At the WC level, orthorhombic ZrMo2Si6 [C222, #21] shows a volume of 14 Å3/atom.
At the HSE06+D3(BJ) level, TiBrCl2 [P1] shows a volume of 25 Å3/atom.
According to vdW-DF2, orthorhombic BaSrMg [Imma, #74] has a volume of 46 Å3/atom.
At the LDA level, orthorhombic ordered Mg0.5Hg0.5Te [Pmn21, #31] shows a volume of 30 Å3/atom.
According to PBEsol, cubic YRhPdIn [F-43m, #216] has a volume of 18 Å3/atom.
Experimentally, SiC (P3m1) has a volume of 10.34 Å³/atom (diffraction). According to PET-OMat-S (machine-learned potential), 15R-SiC [R3m] has a volume of 10 Å3/atom.
At the HISS level, monoclinic Sc2Pd2Zn [C2/m, #12] shows a volume of 18 Å3/atom.
Experiment gives Ag3PO4 (P-43n) a volume of 13.68 Å³/atom (diffraction). According to PBEsol, Ag3PO4 [I-42m] has a volume of 14 Å3/atom.